First-principles data

With PBEsol+DMFT, we obtain for a (0 0 1)-oriented surface of Co4GaSe8 (F-43m) (slab thickness = 5.0 Å) a largest lasting moment of a d shell in the paramagnet of 0.413 μB, a largest instantaneous moment of a d shell of 1.502 μB and a mass enhancement of the quasiparticles of 1.547.

In the lab, LiO2 (Fm-3m) shows a volume of 8.59 Å³/atom (diffraction). With MACE-MPA-0 (machine-learned potential), we obtain for LiO2 (Pa-3) a volume of 9.8 Å³/atom.